Calculated properties

compound & symmetry & system & experiment & method & remark & result \\
\hline
Cr2F5 & C2/c & - & ordered moment = 3.59 μB (for Cr, the larger of two sites', assigned to Cr²⁺, at 2 K, by neutron diffraction, on a powder) & LDA+U & - & maximum site-projected spin moment 3.002 μ_B \\
HfVO4 & Cmmm & -1.5% uniaxial strain along [001], other dimensions held & - & PET-OMat-S (machine-learned potential) & - & energy difference ΔE with respect to the unstrained lattice 3.548 meV per atom; stress along the uniaxial loading direction (positive for tension) -6.635 GPa \\
MgZnO$_2$ & Pmn2$_1$ & +1% uniaxial strain along [010] & - & PBE+D3(BJ) & - & effective mass of electrons 0.28 mₑ \\
GdVB$_4$ & Pbam & - & - & PBE+U & - & V/N 10 Å³/atom \\
MnFeP$_2$O$_6$ & - & 2D slab & - & hybrid DFT (HSE06) & - & maximum site-projected spin moment 4.538 μ_B \\
Nb$_3$W$_3$C$_5$ & Cm & -1.6% biaxial strain in the (001) plane & - & DFT (r2SCAN) & - & V/N 11 Å³/atom \\
Se & Pm-3m & started as R-3m & Se (P3221): bulk modulus = 14.9 GPa (single crystal, high-pressure single-crystal X-ray diffraction) & DFT (LDA) & - & bulk modulus B$_0$ 87 GPa \\
Cu4SbAs & P4mm & - & - & DFT (LDA) & - & electronic density of states near the Fermi level (within about 0.2 eV) 0.317 states/eV per atom \\
VZn$_3$ & Pm-3m & - & - & WC & - & bulk modulus B$_0$ 134 GPa \\
HfNb$_3$O$_8$ & Immm & - & - & MACE-MPA-0 (machine-learned potential) & without LO-TO splitting & highest optical phonon frequency at Γ 567 cm⁻¹ \\
Ga2BiSb3Te9 & - & sheet & - & DFT (PBEsol) & doubtful & CBM depth below vacuum 4.8 eV \\
CoPtPAs & Pmm2 & - & - & MACE-MPA-0 (machine-learned potential) & without LO-TO splitting & highest optical phonon frequency at Γ 296 cm⁻¹ \\
ZrSSe & - & 2D slab & - & DFT (LDA) & - & calculated minimum vertical band gap 0.438 eV \\
ZnSnAsSb & R3m & - & - & PET-OMAD-S (machine-learned potential) & - & V/N 28 Å³/atom \\
Sn4S3Se5 & Cm & -2% biaxial strain in the (100) plane & - & PBEsol+D3(BJ) & - & directionally averaged hole effective mass (harmonic mean) 0.428 mₑ \\
MgLu$_2$S$_4$ & Fd-3m & +3.6% biaxial strain in the (001) plane & - & DFT (PBEsol) & - & calculated minimum vertical band gap 1.800 eV \\
ZnSnBi$_2$ & R3m & - & - & PET-MAD-S 1.6 (machine-learned potential) & - & V/N 35 Å³/atom \\
PtPdNi$_2$Si$_4$ & Pm & +1% biaxial strain in the (100) plane & - & DFT (PBE) & - & a 5.366 Å; lattice parameter b 3.483 Å; lattice parameter c 5.935 Å; theoretical density 7.953 g/cm^3; average nearest-neighbor distance 2.351 Å; shortest center-to-vertex distance in the Pt coordination polyhedron 2.411 Å \\
PbSi$_2$C$_3$ & Imm2 & +0.8% uniaxial strain along [010] & - & mBJ & - & effective mass of electrons 0.34 mₑ \\
VAsCl & - & 2D slab, on the lattice of VAsBr & - & DFT (PBE) & - & magnetic moment 0.3 Bohr magnetons per atom \\
ZrMoN2 & P-6m2 & +1% biaxial strain in the (10-10) plane & - & SevenNet-0 (machine-learned potential) & - & V/N 11 Å³/atom \\
Ba$_2$CdGe$_2$O$_7$ & P-42$_1$m & - & - & DFT (LDA) & - & directionally averaged hole effective mass (harmonic mean) 2.918 mₑ \\
orthorhombic WB & - & - & - & MS2 & - & electronic density of states near the Fermi level (within about 0.2 eV) 0.396 states/eV per atom; average Fermi velocity 6.705 10⁵ m/s \\
WMoSe4 & P-3m1 & +1.5% biaxial strain in the (0001) plane, other dimensions held & - & PBE+D3(BJ) & - & energy difference ΔE with respect to the unstrained lattice 5.827 meV per atom; average in-plane normal stress (+ tensile, − compressive) 3.285 GPa \\